DFT results

crystal & symmetry & case & theory & remark & highest phonon wavenumber at q = 0 (without LO–TO splitting) [1/cm] & measured \\
\hline
PtRuWTi & P4mm & - & PET-OMat-S (machine-learned potential) & without LO-TO splitting & 264 & - \\
rhombohedral AlLaO$_{3}$ & - & - & DFT (PBEsol) & without LO-TO splitting & 755 & - \\
Mg2ZnO3 & P-3m1 & +2% biaxial strain in the (0001) plane, other dimensions held & DFT-LDA & without LO-TO splitting & 605 & - \\
calcite-type ScBO$_{3}$ & - & keeping the InBO$_{3}$ lattice & r2SCAN meta-GGA & without LO-TO splitting & 1194 & - \\
ErScC4 & Pmmm & - & PET-OMat-S (machine-learned potential) & without LO-TO splitting & 945 & - \\
Ru$_{2}$LaNaO$_{6}$ & P4/mmm & - & MACE-MPA-0 (machine-learned potential) & without LO-TO splitting & 722 & - \\
SnCd$_{3}$Se$_{3}$Te & P3m1 & keeping the Cd$_{3}$ZnSe$_{3}$Te lattice & DFT (PBEsol) & without LO-TO splitting & 219 & - \\
zinc blende ZnSe & - & - & PBE+D3(BJ) & without LO-TO splitting & 209 & highest zone-centre phonon = 205 cm⁻¹ (zinc blende, powder, 300 K, Raman scattering) \\
B2 MoTa & - & +1.8% [001]/[110] shear strain & PET-OMat-S (machine-learned potential) & without LO-TO splitting & 222 & - \\
rock salt PbSe & - & - & DFT-LDA & without LO-TO splitting & 27 & zone-centre TO phonon = 5.5 meV (rock-salt) \\
alpha-CsCl & Pm-3m & - & DFT (PBEsol) & without LO-TO splitting & 94 & CsCl (Pm-3m): highest zone-centre phonon = 101 cm⁻¹ (film, far-infrared transmission) \\
Sc2H3P3O9 & P63/m & +3.6% biaxial strain in the (0001) plane, other dimensions held & DFT (PBE) & without LO-TO splitting & 2415 & - \\
PbC$_{5}$ & P3m1 & - & PET-MAD-S 1.6 (machine-learned potential) & without LO-TO splitting & 1173 & - \\
AgCuMn2As2 & P-4m2 & - & SevenNet-l3i5 (machine-learned potential) & without LO-TO splitting & 204 & - \\
rock salt ZrN & Fm$\bar{3}$m & - & RPBE & without LO-TO splitting & 465 & - \\
HgCl$_{2}$ & - & isolated sheet & DFT (PBE) & without LO-TO splitting & 207 & - \\
FeNaAs & P4/nmm & [001] axis strained by +2%, remaining dimensions unchanged & DFT (PBE) & doubtful; without LO-TO splitting & 295 & unstrained FeNaAs (P4/nmm): highest zone-centre phonon = 281 cm⁻¹ (single crystal, polarised Raman scattering) \\
ordered In$_{0.5}$Ga$_{0.5}$N & P3m1 & (0001) biaxial strain, ε = +2% & DFT (PBE) & without LO-TO splitting & 602 & - \\
MgCo2Sn2S2 & C2/m & - & PET-OMat-S (machine-learned potential) & without LO-TO splitting & 462 & - \\
TaHfSr$_{2}$O$_{6}$ & C2/m & - & DFT-LDA & without LO-TO splitting & 832 & - \\
ordered Ge$_{0.2}$Si$_{0.8}$C & R3m & - & PET-OMat-S (machine-learned potential) & without LO-TO splitting & 904 & - \\
NbCr$_{2}$TiO$_{8}$ & Cmmm & - & DFT (PBEsol) & without LO-TO splitting & 781 & - \\
AsTaBr$_{8}$ & P2/m & keeping the SbTaBr$_{8}$ lattice & PBE+D3(BJ) & without LO-TO splitting & 246 & - \\
TiCdCl$_{6}$ & - & isolated sheet, +2.4% in-plane biaxial strain & DFT (PBE) & without LO-TO splitting & 353 & - \\
2H-WTe$_{2}$ & - & [1$\bar{1}$00] axis strained by +1.5%, remaining dimensions unchanged & rVV10 & without LO-TO splitting & 229 & - \\
alpha-MgCl2 & R-3m & - & r2SCAN+D3(BJ)-ATM & without LO-TO splitting & 351 & - \\
Mo$_{7}$TaN$_{8}$ & P3m1 & - & MACE-MPA-0 (machine-learned potential) & without LO-TO splitting & 635 & - \\
rock salt RbH & - & - & DFT (PBE) & without LO-TO splitting & 395 & - \\
MgInAlO4 & R3m & - & DFT (PBEsol) & without LO-TO splitting & 704 & - \\
ZrPtSi & F-43m & on the lattice of TiPtSi & DFT (PBE) & without LO-TO splitting & 315 & - \\
SnZr$_{2}$HfO$_{8}$ & P$\bar{4}$m2 & - & DFT (PBE) & without LO-TO splitting & 644 & - \\
Sc$_{2}$LaS$_{4}$Br & P4/mmm & - & DFT (PBEsol) & without LO-TO splitting & 314 & - \\